bütschliite CaK2C2O6, (10-10) biaxial strain, ε_∥ = -3%, ε_⊥ = 0 | GGA-PBEsol (remark: without LO-TO splitting) | highest-frequency Γ mode without LO–TO splitting 1447 1/cm; vs expt.: unstrained CaK2C2O6 (R-3m): highest zone-centre phonon = 1401 cm⁻¹ (Raman spectroscopy)
α-MoNa2O4, under uniaxial strain of +1% in the [001] direction | GGA-PBEsol (remark: without LO-TO splitting) | highest-frequency Γ mode without LO–TO splitting 894 1/cm; vs expt.: unstrained MoNa2O4 (cubic spinel, Fd-3m): highest zone-centre phonon = 888 cm⁻¹ (powder, 300 K, Raman spectroscopy)
LiF2H (R-3m), -2% biaxial strain in the (0001) plane | GGA-PBE (remark: without LO-TO splitting) | highest-frequency Γ mode without LO–TO splitting 1656 1/cm
Tl3Br2I (P-6m2), +1% uniaxial strain along [0001], other dimensions held | GGA-PBEsol (remark: without LO-TO splitting) | highest-frequency Γ mode without LO–TO splitting 109 1/cm
TiWCN (R3m) | GGA-PBEsol (remark: without LO-TO splitting) | highest-frequency Γ mode without LO–TO splitting 714 1/cm
wurtzite CdSe (P63mc) | r2SCAN meta-GGA (remark: without LO-TO splitting) | highest-frequency Γ mode without LO–TO splitting 185 1/cm
1T-HfSe2, +1.5% equibiaxial strain in (0001) | PET-OMat-S+D3(BJ) (machine-learned potential) (remark: without LO-TO splitting) | highest-frequency Γ mode without LO–TO splitting 213 1/cm
Tl3AsS3 (R3m), +6.75% shear strain between [0001] and [11-20] | GGA-PBEsol (remark: without LO-TO splitting) | highest-frequency Γ mode without LO–TO splitting 344 1/cm; vs expt.: unstrained Tl3AsS3 (R3m): highest zone-centre phonon = 357 cm⁻¹ (powder, 77 K, infrared absorption)
FeSi-type CoSi | GFN1-xTB (tight binding) (remark: without LO-TO splitting) | highest-frequency Γ mode without LO–TO splitting 410 1/cm; vs expt.: highest zone-centre phonon = 423.4 cm⁻¹ (B20 cubic, single crystal, 40 K, inelastic neutron scattering)
NiFeSb (F-43m) | GGA-PBEsol (remark: not the ground state; without LO-TO splitting) | highest-frequency Γ mode without LO–TO splitting 238 1/cm
Sn2CaMg2S5 (I4/mmm) | SevenNet-0 (machine-learned potential) (remark: without LO-TO splitting) | highest-frequency Γ mode without LO–TO splitting 321 1/cm
HfZr3N4 (Cmmm) | PET-OMat-S (machine-learned potential) (remark: without LO-TO splitting) | highest-frequency Γ mode without LO–TO splitting 491 1/cm